{"compound": "Ca2LaCuF8", "space_group": "I4/mmm", "method": "DFT-HSE06", "theoretical band gap [eV]": 3.97}
{"compound": "Cu₂MgSnTe₄", "space_group": "I4̄, No. 82", "method": "r²SCAN+rVV10", "D_calc [g cm⁻³]": 5.49, "decomposition energy (negative if stable) [meV atom⁻¹]": 30, "cohesive energy [eV/atom]": 3.28}
{"compound": "Rb₂AgVS₄", "space_group": "Fddd, No. 70", "method": "DFT-HSE06", "theoretical band gap [eV]": 2.37}
{"compound": "Ba5Ag2", "space_group": "C2/c", "method": "DFT-r2SCAN", "theoretical band gap [eV]": 0.00}
{"compound": "In₇Te", "space_group": "Fm3̄m, No. 225", "method": "r²SCAN+rVV10", "D_calc [g cm⁻³]": 7.10, "decomposition energy (negative if stable) [meV atom⁻¹]": 91, "cohesive energy [eV/atom]": 2.65, "total density of states (TDOS) at EF [per eV per atom]": 0.38}
{"compound": "Ca₃Ni₄Si₄", "space_group": "Immm, No. 71", "method": "DFT-r2SCAN", "D_calc [g cm⁻³]": 4.13, "decomposition energy (negative if stable) [meV atom⁻¹]": 39, "cohesive energy [eV/atom]": 4.54, "total density of states (TDOS) at EF [per eV per atom]": 0.46}
{"compound": "Sc4AlN3", "space_group": "P63/mmc", "method": "DFT-r2SCAN", "average volume per atom [Å³/atom]": 13.7}
{"compound": "Zr₂Si", "space_group": "I4/mcm, No. 140", "method": "DFT-PBEsol", "D_calc [g cm⁻³]": 6.18, "decomposition energy (negative if stable) [meV atom⁻¹]": -39, "total density of states (TDOS) at EF [per eV per atom]": 0.51, "measured": "density 6.04 g/cm³ (Al2Cu type)"}
{"compound": "HgO", "space_group": "P6₃mc, No. 186", "method": "HISS", "theoretical bandgap energy Eg from HISS [eV]": 0.00, "measured": "HgO (Pnma): band gap 2.2 eV (at an unstated temperature)"}
{"compound": "Gd₇Ni₂Te₂", "space_group": "Imm2, No. 44", "method": "Boltzmann equation in r²SCAN", "fractional contribution of intermode tunnelling to κph at T = 300 K from the phonon Boltzmann equation in r2SCAN [%]": 7.49, "r2SCAN BTE mode-averaged phonon linewidth normalized by frequency at 300 K [%]": 1.57}
{"compound": "Nb2SiC", "space_group": "P63/mmc", "system": "(10-12) surface", "method": "DFT-r2SCAN", "workfunction [eV]": 3.65}
{"compound": "CuAl2-type Cr₂B", "method": "revTPSS", "D_calc [g cm⁻³]": 6.92, "total density of states (TDOS) at EF [per eV per atom]": 0.80, "measured": "density 6.53 g/cm³ (tetragonal)"}
{"compound": "K₂TeSe₃", "space_group": "P2₁/c, No. 14", "method": "derived from AMSET without the carriers' screening of phonons (r²SCAN's bands fitted to HSE06's, with spin-orbit coupling), and from the phonons' Boltzmann equation (r²SCAN+rVV10)", "figure of merit zT at 900 K and optimal electron doping, with κl scaled from its 300 K value": 0.903}
{"compound": "PuPd₈ (110)", "space_group": "I4/mmm, No. 139", "method": "DFT-r2SCAN", "workfunction [eV]": 4.82}
{"compound": "Mg₂HgSe₃", "space_group": "Cc, No. 9", "method": "r²SCAN+rVV10", "D_calc [g cm⁻³]": 4.99, "decomposition energy (negative if stable) [meV atom⁻¹]": 33, "cohesive energy [eV/atom]": 3.11}
{"compound": "Ge₂As₂Se₅", "space_group": "P3̄m1, No. 164", "method": "an optimally tuned hybrid with spin-orbit coupling", "theoretical band gap [eV]": 0.55}